Calculated properties

compound	space group	system	lab value	functional	remark	result
PbHg₃S₄	P4̄3m, No. 215	-	-	BLYP	-	elastic constant C44 9.49 GPa; Poisson's ratio (Hill average) 0.395; longitudinal speed of sound in a polycrystal 2.778 km/s; transverse speed of sound in a polycrystal 1.157 km/s; elastic Debye temperature 123.8 K
A-type yttrium oxide	-	-	Y2O3 (Ia-3): Poisson's ratio 0.299 (polycrystal, 99.7% dense, ultrasonic), longitudinal speed of sound 6.931 km/s (polycrystal, 99.7% dense, ultrasonic); Y2O3 (cubic, Ia-3): transverse speed of sound 3.609 km/s (polycrystal, 298 K, resonance), Debye temperature 465 K (single crystal)	PET-OMat-S (machine-learned potential)	-	elastic constant C44 73.17 GPa; Poisson's ratio (Hill average) 0.369; longitudinal speed of sound in a polycrystal 5.987 km/s; transverse speed of sound in a polycrystal 2.727 km/s; elastic Debye temperature 382.0 K
LuSbO₄	I4₁/amd, No. 141	cell parameters taken from LuVO₄	-	PET-MAD-S 1.6+D3(BJ) (machine-learned potential)	-	elastic constant C44 50.28 GPa; Poisson's ratio (Hill average) 0.383; longitudinal speed of sound in a polycrystal 6.078 km/s; transverse speed of sound in a polycrystal 2.643 km/s; elastic Debye temperature 381.6 K
PdNi6In3Sn2	P-3m1	-	-	SevenNet-l3i5 (machine-learned potential)	-	elastic constant C44 15.16 GPa; Poisson's ratio (Hill average) 0.442; longitudinal speed of sound in a polycrystal 3.886 km/s; transverse speed of sound in a polycrystal 1.256 km/s; elastic Debye temperature 171.4 K
Y2CoCu	P4/mmm	-	-	HSE06 hybrid DFT	not the ground state; doubtful	elastic constant C44 36.92 GPa; Poisson's ratio (Hill average) 0.244; longitudinal speed of sound in a polycrystal 4.396 km/s; transverse speed of sound in a polycrystal 2.557 km/s; elastic Debye temperature 305.7 K
Ti₂SiCrC₄	P3m1, No. 156	cell parameters taken from Ti₂SiMoC₄	-	MACE-MPA-0 (machine-learned potential)	-	elastic constant C44 47.47 GPa; Poisson's ratio (Hill average) 0.283; longitudinal speed of sound in a polycrystal 6.922 km/s; transverse speed of sound in a polycrystal 3.808 km/s; elastic Debye temperature 545.9 K
CoRhAl₅	R3m, No. 160	-	-	PET-OMat-S (machine-learned potential)	-	elastic constant C44 47.10 GPa; Poisson's ratio (Hill average) 0.293; longitudinal speed of sound in a polycrystal 6.171 km/s; transverse speed of sound in a polycrystal 3.336 km/s; elastic Debye temperature 452.7 K
CaAgSe₂	P4/mmm, No. 123	-	-	SevenNet-l3i5 (machine-learned potential)	-	elastic constant C44 9.22 GPa; Poisson's ratio (Hill average) 0.352
Sr₂MgBN₃	P4/mmm, No. 123	-	-	MACE-MPA-0 (machine-learned potential)	-	elastic constant C44 15.42 GPa; Poisson's ratio (Hill average) 0.360; longitudinal speed of sound in a polycrystal 5.583 km/s; transverse speed of sound in a polycrystal 2.611 km/s; elastic Debye temperature 346.4 K
Y₂Co₂In	P4/mbm, No. 127	-	-	PET-OMat-S (machine-learned potential)	-	elastic constant C44 48.00 GPa; Poisson's ratio (Hill average) 0.295; longitudinal speed of sound in a polycrystal 4.285 km/s; transverse speed of sound in a polycrystal 2.312 km/s; elastic Debye temperature 283.1 K
Zr₆VCrMn₈	I4/mmm, No. 139	-	-	PET-OMat-S (machine-learned potential)	-	elastic constant C44 34.92 GPa; Poisson's ratio (Hill average) 0.290; longitudinal speed of sound in a polycrystal 4.728 km/s; transverse speed of sound in a polycrystal 2.571 km/s; elastic Debye temperature 344.3 K
Sc₄Ag₂CuAl	R3̄m, No. 166	-	-	HSE06 hybrid DFT	doubtful: differences from other cells or methods may come from unequal k-meshes, smearings or other settings	elastic constant C44 38.17 GPa
MgLaPd₂	R3̄m, No. 166	-	-	PET-MAD-S 1.6 (machine-learned potential)	-	elastic constant C44 23.46 GPa; Poisson's ratio (Hill average) 0.316; longitudinal speed of sound in a polycrystal 3.647 km/s; transverse speed of sound in a polycrystal 1.893 km/s; elastic Debye temperature 226.5 K
EuLi4P3	P4/mmm	-	-	SevenNet-0 (machine-learned potential)	-	elastic constant C44 31.41 GPa; Poisson's ratio (Hill average) 0.227; longitudinal speed of sound in a polycrystal 5.088 km/s; transverse speed of sound in a polycrystal 3.025 km/s; elastic Debye temperature 384.9 K
LiLuNiSn	F4̄3m, No. 216	-	-	DFT (PBEsol)	-	elastic constant C44 82.55 GPa; Poisson's ratio (Hill average) 0.217; longitudinal speed of sound in a polycrystal 4.613 km/s; transverse speed of sound in a polycrystal 2.774 km/s; elastic Debye temperature 360.6 K
LaMn₂SiGeC	P4mm, No. 99	-	-	PET-OMat-S (machine-learned potential)	-	elastic constant C44 99.08 GPa; Poisson's ratio (Hill average) 0.227; longitudinal speed of sound in a polycrystal 6.235 km/s; transverse speed of sound in a polycrystal 3.704 km/s; elastic Debye temperature 502.4 K
cobalt antimonate (CoSb₂O₆)	P3̄1m, No. 162	-	-	PET-OMat-S (machine-learned potential)	-	elastic constant C44 44.17 GPa; Poisson's ratio (Hill average) 0.295; longitudinal speed of sound in a polycrystal 5.668 km/s; transverse speed of sound in a polycrystal 3.056 km/s; elastic Debye temperature 442.3 K
LiMgPtPb	F4̄3m, No. 216	-	-	HSE06 hybrid DFT	-	elastic constant C44 55.17 GPa; Poisson's ratio (Hill average) 0.320; longitudinal speed of sound in a polycrystal 3.488 km/s; transverse speed of sound in a polycrystal 1.796 km/s; elastic Debye temperature 229.3 K
ordered Sn₀.₁₈₇₅Si₀.₈₁₂₅	R3m, No. 160	-	-	PET-OMat-S (machine-learned potential)	-	elastic constant C44 40.52 GPa; Poisson's ratio (Hill average) 0.237; Vickers hardness (empirical estimate) 6.928 GPa; longitudinal speed of sound in a polycrystal 6.396 km/s; transverse speed of sound in a polycrystal 3.754 km/s; elastic Debye temperature 435.7 K
Zr₅Zn₄Al	P4/mmm, No. 123	-	-	PET-MAD-S 1.6 (machine-learned potential)	-	elastic constant C44 63.23 GPa; Poisson's ratio (Hill average) 0.358; longitudinal speed of sound in a polycrystal 4.747 km/s; transverse speed of sound in a polycrystal 2.235 km/s; elastic Debye temperature 283.1 K
LiAg₃HfTe₄	P4̄3m, No. 215	-	-	DFT (PBEsol)	-	elastic constant C44 10.41 GPa; Poisson's ratio (Hill average) 0.343; longitudinal speed of sound in a polycrystal 2.747 km/s; transverse speed of sound in a polycrystal 1.344 km/s; elastic Debye temperature 146.4 K
YCr₂AlO₆	R3, No. 146	-	-	MACE-MPA-0+D3(BJ) (machine-learned potential)	-	elastic constant C44 91.29 GPa; Poisson's ratio (Hill average) 0.313; longitudinal speed of sound in a polycrystal 7.964 km/s; transverse speed of sound in a polycrystal 4.158 km/s; elastic Debye temperature 629.0 K
CrPd₅As	P4/mmm, No. 123	-	-	PET-OMat-S (machine-learned potential)	not the ground state	elastic constant C44 69.02 GPa; Poisson's ratio (Hill average) 0.343; longitudinal speed of sound in a polycrystal 4.668 km/s; transverse speed of sound in a polycrystal 2.284 km/s; elastic Debye temperature 304.0 K
MgLaNi₂Ga₂	P3̄m1, No. 164	-	-	SevenNet-l3i5 (machine-learned potential)	-	elastic constant C44 31.64 GPa; Poisson's ratio (Hill average) 0.337; longitudinal speed of sound in a polycrystal 4.468 km/s; transverse speed of sound in a polycrystal 2.215 km/s; elastic Debye temperature 281.0 K
NbRuNiSi₃	R3m, No. 160	-	-	PET-OMat-S (machine-learned potential)	-	elastic constant C44 56.23 GPa; Poisson's ratio (Hill average) 0.370; longitudinal speed of sound in a polycrystal 6.132 km/s; transverse speed of sound in a polycrystal 2.788 km/s; elastic Debye temperature 376.7 K
Cd₂Hg₅S₇	R3m, No. 160	-	-	PET-OMat-S (machine-learned potential)	-	elastic constant C44 14.25 GPa; Poisson's ratio (Hill average) 0.352; longitudinal speed of sound in a polycrystal 3.345 km/s; transverse speed of sound in a polycrystal 1.599 km/s; elastic Debye temperature 179.0 K
Sc₃Au₂Ga	P4/mmm, No. 123	-	-	SevenNet-l3i5 (machine-learned potential)	-	elastic constant C44 31.35 GPa; Poisson's ratio (Hill average) 0.396; longitudinal speed of sound in a polycrystal 3.897 km/s; transverse speed of sound in a polycrystal 1.619 km/s; elastic Debye temperature 202.0 K
NaLaNb2O6	P4/mmm	-	-	MACE-MPA-0 (machine-learned potential)	-	elastic constant C44 29.36 GPa; Poisson's ratio (Hill average) 0.364; longitudinal speed of sound in a polycrystal 6.844 km/s; transverse speed of sound in a polycrystal 3.164 km/s; elastic Debye temperature 448.3 K
NbRu₂Zn	Fm3̄m, No. 225	-	-	DFT (PBEsol)	-	elastic constant C44 116.0 GPa; Poisson's ratio (Hill average) 0.336; longitudinal speed of sound in a polycrystal 5.878 km/s; transverse speed of sound in a polycrystal 2.922 km/s; elastic Debye temperature 402.4 K
ordered Ga₂.₅Al₀.₅NAs₂	P3m1, No. 156	-	-	PET-MAD-S 1.6 (machine-learned potential)	-	elastic constant C44 43.55 GPa; Poisson's ratio (Hill average) 0.288; Vickers hardness (empirical estimate) 6.357 GPa; longitudinal speed of sound in a polycrystal 5.212 km/s; transverse speed of sound in a polycrystal 2.845 km/s; elastic Debye temperature 355.8 K
Sc₂InTe	P6₃/mmc, No. 194	cell parameters taken from Sc₂InSe	-	PET-OMat-S (machine-learned potential)	-	elastic constant C44 60.87 GPa; Poisson's ratio (Hill average) 0.378; longitudinal speed of sound in a polycrystal 4.407 km/s; transverse speed of sound in a polycrystal 1.949 km/s; elastic Debye temperature 230.8 K
CdHgSe2	R3m	-	-	r2SCAN meta-GGA	-	elastic constant C44 12.40 GPa; Poisson's ratio (Hill average) 0.372; longitudinal speed of sound in a polycrystal 3.244 km/s; transverse speed of sound in a polycrystal 1.464 km/s; elastic Debye temperature 159.4 K